Task: estimate the DFT-r2SCAN result for Sr2TiNbO5S (space group P4mm).
Answer: theoretical band gap Eg 0.00 eV

Task: estimate the DFT-HSE06 result for GeLiSbTe3 (space group P3_1).
Answer: theoretical band gap Eg 1.09 eV

Q: What does DD-RSH-CAM with spin-orbit coupling give for AsCaLi (space group Pnma)?
A: The theoretical band gap Eg is 1.91 eV.

Task: estimate the r2SCAN+rVV10 result for Au2BrCl3Zn (space group Ima2).
Answer: theoretical band gap Eg 2.88 eV

Q: What does r2SCAN+rVV10 give for CsSbSn (space group Imm2)?
A: The theoretical band gap Eg is 0.91 eV.

Q: What does DFT-HSE06 give for LiPb2InSe4 (space group C2/m)?
A: The theoretical band gap Eg is 0.71 eV.

Task: estimate the r2SCAN+rVV10 result for HgIn2Se2 (space group P6_3/mmc).
Answer: theoretical band gap Eg 0.92 eV

Task: estimate the r2SCAN+rVV10 result for BN2Na3 (space group C2/m).
Answer: theoretical band gap Eg 2.10 eV

Q: What does DFT-HSE06 give for B3LaO6 (space group C2/c)?
A: The theoretical band gap Eg is 7.40 eV.

Task: estimate the DD-r2SCANH with spin-orbit coupling result for Ca2InO10Ta3 (space group P4/mmm).
Answer: theoretical band gap Eg 3.41 eV

Q: What does r2SCAN+rVV10 give for K2SeTe2 (space group Immm)?
A: The theoretical band gap Eg is 0.83 eV.

Task: estimate the DFT-HSE06 result for BaMgSi (space group Pnma).
Answer: theoretical band gap Eg 0.41 eV

Q: What does DFT-HSE06 give for NaRhSSe (space group P3m1)?
A: The theoretical band gap Eg is 1.87 eV.

Q: What does HSE06+D3 give for O8SeTe3 (space group P2_1)?
A: The theoretical band gap Eg is 4.27 eV.

Task: estimate the DFT-HSE06 result for BeGeN2 (space group Pna2_1).
Answer: theoretical band gap Eg 5.06 eV
Experimentally, BeGeN2 (Pmc21) has a band gap of 4.9 eV (powder, diffuse reflectance).

Q: What does DFT-r2SCAN give for CaY4Co2 (space group P-3m1)?
A: The theoretical band gap Eg is 0.00 eV.